First-principles data

Crystal	Space group	Functional	Formation energy from the elements [eV per atom]	measured
ErPt2	Fd-3m	PBE	-1.10	formation enthalpy -323.3 kJ/mol (powder, direct synthesis calorimetry)